Computed values

Formula; Symmetry; Theory; Result; experimental value
BaFeSi4O10; P4/ncc; HSE06; "lattice parameter a 7.540 angstrom; length of lattice vector c 16.297 angstrom"; a = 7.495, c = 16.05 Å (gillespite, X-ray diffraction)
β-NaFeO2-type ZnGeN2; -; r²SCANh; "lattice parameter a 5.435 angstrom; lattice parameter b 6.415 angstrom; length of lattice vector c 5.173 angstrom"; a = 6.44, b = 5.467, c = 5.191 Å (ordered orthorhombic, wurtzite-derived, Pna21 setting, x-ray diffraction, on the paper's own axes)
body-centered cubic Ag3PO4; -; r2SCAN; lattice parameter a 6.020 angstrom; a = 6.026 Å (diffraction)
Sr2Bi2O5; Pnma; revPBE+D3; "lattice parameter a 14.298 angstrom; lattice parameter b 6.211 angstrom; length of lattice vector c 7.642 angstrom"; a = 14.307 Å (powder XRD, on the paper's own axes)
orthoferrite SmFeO3; Pnma, orthorhombic; r²SCAN+D3; "lattice parameter a 5.609 angstrom; lattice parameter b 7.671 angstrom; length of lattice vector c 5.356 angstrom"; a = 5.595, b = 7.707, c = 5.399 Å (powder XRD, on the paper's own axes)
β-PbF2; -; PBE; lattice parameter a 6.001 angstrom; a = 5.94 Å
orthorhombic NaGe3P3; Pmc21, orthorhombic; PBE+D3; "lattice parameter a 3.621 angstrom; lattice parameter b 8.215 angstrom; length of lattice vector c 10.262 angstrom"; a = 3.628, b = 8.407, c = 10.332 Å (93 K, diffraction, on the paper's own axes)
D022 NbAl3; -; vdW-DF-cx; "lattice parameter a 3.835 angstrom; length of lattice vector c 8.591 angstrom"; a = 3.844, c = 8.605 Å (D022)
orthorhombic CsCuZrS3; Cmcm, orthorhombic; revPBE; "lattice parameter a 3.841 angstrom; lattice parameter b 15.964 angstrom; length of lattice vector c 9.952 angstrom"; a = 3.781 Å (single crystal, 293 K, single-crystal X-ray diffraction, on the paper's own axes)
A15 Ti3Ir; -; LDA; lattice parameter a 4.908 angstrom; a = 5.008 Å (polycrystal, 295 K, powder XRD)
beta-FeSe; P4/nmm, tetragonal; r2SCAN; "lattice parameter a 3.931 angstrom; length of lattice vector c 5.771 angstrom"; a = 3.774, c = 5.524 Å (X-ray diffraction)
orthorhombic LiGaSe2; Pna21, orthorhombic; r²SCAN+rVV10; "lattice parameter a 6.841 angstrom; lattice parameter b 8.227 angstrom; length of lattice vector c 6.555 angstrom"; a = 6.832, b = 8.237, c = 6.535 Å (diffraction, on the paper's own axes)
uraninite (UO2); -; PBEsol; lattice parameter a 5.352 angstrom; a = 5.481 Å (cubic)
rock-salt RbH; Fm-3m; r²SCAN+D3; lattice parameter a 5.949 angstrom; a = 6.049 Å (B1)
orthorhombic Pb3(B3O7)(NO3); Pnma, orthorhombic; LDA; "lattice parameter a 10.141 angstrom; lattice parameter b 7.946 angstrom; length of lattice vector c 10.793 angstrom"; a = 10.348, b = 7.891, c = 11.212 Å (293 K, diffraction, on the paper's own axes)
C15 YIr2; Fd-3m; vdW-DF3-opt2; lattice parameter a 7.534 angstrom; a = 7.518 Å (C15)